Measurements on C5H13NO7 (P21) find a volume of 8.33 Å³/atom (120 K, diffraction). Calculations on C5H13NO7 (P21) with r²SCAN+rVV10 yield an average volume per atom of 8.0 Å^3/atom.
Calculations on cerium americium oxide (Ce₃AmO₈) (R-3m) with DFT-r2SCAN yield an E_form of -3.55 eV atom⁻¹.
Calculations on Ti₈Cu₃Ag intermetallic (P4/mmm) with DFT-r2SCAN yield an imaginary dielectric function ε2 (interband only) at 3 eV of 12 and an imaginary dielectric function ε2 (interband only) at 5 eV of 6.5.
With DFT-HSE06, we obtain for YVRh₂Bi₂ intermetallic (Pmn2₁) a calculated minimum direct band gap of 1.08 eV, a calculated E_gap with SO coupling of 0.81 eV and a calculated Eg^dir (with SOC) of 1.05 eV.
Calculations on Co3TeO8 (R-3m) with r²SCAN + spin-orbit coupling yield a spin magnetisation of 0.09 T.
With DFT-r2SCAN, we obtain for δ-NiIn (Pm-3m) a reflectance (λ = 450 nm) of 32 %, a reflectance (λ = 550 nm) of 48 %, a reflectance (λ = 633 nm) of 44 % and a reflectance (λ = 650 nm) of 42 %.
With r²SCAN shifted to the HSE06 gap, we obtain for CuCoPtS4 (Imma) a calculated absorption threshold measured from the band-gap energy of 0.76 eV, a direct optical absorption onset E_onset at 10 μm⁻¹ of 2.04 eV, a linear absorption coefficient (direct transitions, 589 nm) of 15 per μm and a limiting efficiency of a 0.5-micrometre-thick solar cell based on the direct absorption spectrum of 13.2 %.
With r²SCAN+rVV10, we obtain for Cd₂AsCl (Pmma) an energy spacing of the two uppermost valence bands of 0.05 eV.
With r²SCAN+rVV10, we obtain for thallium lead erbium chloride (TlPbErCl₆) (P-31c) an energy spacing of the two uppermost valence bands of 0.00 eV.
With DFT-r2SCAN, we obtain for G-phase Sc₆Ni₇Al₁₆ a G-modulus of 81.7 GPa, a modulus of elasticity of 201 GPa, a lateral contraction ratio ν of 0.23, a volumetric mass density of 4.24 g/cm³, a bulk modulus (K) of 123 GPa and a universal anisotropy index (5G_V/GR + KV/KR − 6) of 0.17.
With DFT-r2SCAN, we obtain for CaRhIrSn2 (P4/nmm) an unscreened plasma energy of the conduction electrons of 3.54 eV, a minimum unscreened plasma energy over polarizations of 2.35 eV, a lowest plasmon excitation energy of 12.83 eV, a plasmonic FOM (−Re ε/Im ε) at 633 nm of 0.58, a solar absorptance of an opaque sample of 38 % and a luminous transmittance T_lum for a 10 nm thin film of 34 %.
With DFT-r2SCAN, we obtain for Pd5PtSb2 (Pbam) a mean atoms-in-molecules (AIM) basin volume for Pd of 15.7 Å³, a mean atoms-in-molecules (AIM) basin volume for Pt of 18.2 Å³ and a mean atoms-in-molecules (AIM) basin volume for Sb of 17.0 Å³.
Calculations on langasite-type Ba₃Fe₃NbSi₂O₁₄ with r²SCAN+U yield a mean atoms-in-molecules (AIM) basin volume for Ba of 24.3 Å³, a mean atoms-in-molecules (AIM) basin volume for Fe of 9.2 Å³, a mean atoms-in-molecules (AIM) basin volume for Nb of 8.8 Å³, a mean atoms-in-molecules (AIM) basin volume for Si of 2.9 Å³ and a mean atoms-in-molecules (AIM) basin volume for O of 15.7 Å³.
Calculations on LiMg2InTe4 (I-42m) with r²SCAN+rVV10 yield an electron band mass of 0.58 m₀.
Calculations on potassium lead plutonium bromide (K₂PbPuBr₈) (P2/m) with r²SCAN+rVV10 yield an E_form of -1.54 eV atom⁻¹.
With DFT-r2SCAN, we obtain for lanthanum nickel platinum germanide (La₂Ni₃PtGe₄) (P-4m2) (remark: metallic, and in good metals electrons carry most of the heat) a ratio of bulk to shear moduli (K/G) of 2.27, a compressional wave velocity of 4.73 km s⁻¹, a sound velocity vT (shear mode) of 2.49 km s⁻¹, a mean sound speed of 2.78 km s⁻¹, a θD of 318 K and a κ_min of 0.80 W m⁻¹ K⁻¹.